LuTaO4 (lutetium tantalate) (P-4m2, tetragonal) | PET-OMat-S (machine-learned potential) | atomic volume: 11.2 Å3/atom [observed: LuTaO4 (P2/c): volume = 11.92 Å³/atom (diffraction)]
Ba2OPbSr (P4/mmm, tetragonal) | PBEsol | atomic volume: 30.7 Å3/atom
Y2InGaO6 (P-6m2) | SevenNet-0 (machine-learned potential) | atomic volume: 13.7 Å3/atom
ordered Cd0.75Zn0.25Se0.25Te0.75 (R3m, rhombohedral) | Stillinger-Weber (force field) | atomic volume: 30.9 Å3/atom